Task: estimate the DFT (PBEsol) result for δ-NbN (at a pressure of 3 GPa).
Answer: cell volume per atom 10 Å³/atom
In experiments on NbN (Fm-3m) at ambient pressure, the volume is 10.47 Å³/atom (diffraction).

Task: estimate the PET-OMAD-S (machine-learned potential) result for the tungsten rhenium oxide WReO₆ (Pmma, No. 51).
Answer: cell volume per atom 13 Å³/atom

Q: What does DFT (PBEsol) give for the hafnium zirconium oxide Hf₂Zr₃O₁₀ (R3̄m, No. 166) (at a pressure of 4 GPa)?
A: The cell volume per atom is 11 Å³/atom.

Q: What does DFT (PBEsol) give for ZrWN2 (P-6m2) (at 7.5 GPa)?
A: The cell volume per atom is 11 Å³/atom.

Task: estimate the DFT (PBEsol) result for the lanthanum titanium iron oxide La₂TiFeO₆ (P4/mmm, No. 123) (at a pressure of 5 GPa).
Answer: cell volume per atom 11 Å³/atom

Q: What does MACE-MPA-0 (machine-learned potential) give for the Mg-Cu compound Mg₂Cu (P6₂22, No. 180)?
A: The cell volume per atom is 18 Å³/atom.
In experiments on Mg2Cu (Fddd), the volume is 18.22 Å³/atom (diffraction).

Q: What does DFT (PBE) give for the lead zirconium titanium oxide Pb₂ZrTiO₆ (P4/mmm, No. 123) (at 5 GPa, starting from the P4/mmm structure)?
A: The cell volume per atom is 13 Å³/atom.

Q: What does DFT (PBEsol) give for the chromium titanium vanadium carbide CrTi₂VC₄ (C2/m, No. 12) (+0.8% (100) biaxial strain)?
A: The cell volume per atom is 9 Å³/atom.